| formula | space group | system | theory | remark | result | observed |
|---|---|---|---|---|---|---|
| PtSnTe4 | - | two-dimensional structure | PET-MAD-S 1.6 (machine-learned potential) | - | formation energy per atom -0.25 eV/atom | - |
| AlGa3Sb4 | Cm | (001) biaxial strain, ε = -1.2% | PBEsol+D3(BJ) | - | strain energy 2.584 meV per atom; avg. in-plane stress (+ = tension) -1.245 GPa | - |
| CdO2Zn | P-4m2 | - | HSEsol | - | calculated direct band gap 1.309 eV | - |
| AlGa2N3 | R3 | - | PET-OMat-S (machine-learned potential) | - | formation energy per atom -0.83 eV/atom | - |
| Hf2O8TiZr | Pmm2 | (001) biaxial strain, ε = -2% | PBE | - | me* 1.44 mₑ | - |
| CuO3Zn2 | P3m1 | - | MACE-MPA-0 (machine-learned potential) | - | formation energy per atom -1.21 eV/atom | - |
| Sb2Te3 | R-3m | +1.5% uniaxial strain along [11-20] | HSE06 | - | calculated band gap Eg 0.00 eV | unstrained Sb2Te3 (rhombohedral, R-3m): band gap = 0.3 eV |
| Bi2MnTe4 | R-3m | - | rev-vdW-DF2 | - | mean atomic volume 31.6 Å³/atom | volume = 31.69 Å³/atom (diffraction) |
| O6PbSnTi2 | P4/mmm | at 6 GPa | HSE06 | - | calculated band gap Eg 2.19 eV | - |
| Ga2In2P3Sb | Cmm2 | under +1.8% shear between [100] and [010] | PBE+D3 | - | strain energy 0.586 meV per atom; σ_shear 0.406 GPa | - |
| Ag2Lu | I4/mmm | - | PBEsol | - | ρλ figure of merit for basal-plane transport 15.04 10⁻¹⁶ Ω m²; ρλ along the c-axis 16.94 10⁻¹⁶ Ω m² | - |
| CdTe3Zn2 | P3m1 | - | LDA | - | mean atomic volume 29.5 Å³/atom | - |
| InGaSb2 | P3m1 | - | RPBE+D3 | doubtful: it includes the strain energy of another functional's geometry | formation energy per atom -0.13 eV/atom | - |
| LaTa3O9 | C2/m | -1% uniaxial strain along [010] | SevenNet-0 (machine-learned potential) | - | strain energy 0.842 meV per atom; tension-positive uniaxial stress -1.861 GPa | - |
| Y2ScGaN4 | P2/m | - | PET-MAD-S 1.6 (machine-learned potential) | - | formation energy per atom -1.51 eV/atom | - |
| AlGa6N7 | C2/m | (100) biaxial strain, ε = +0.5% | GFN1-xTB (tight binding) | doubtful: it relaxed to a cell whose proportions differ from the given one's by over 8% | mean atomic volume 11.5 Å³/atom | - |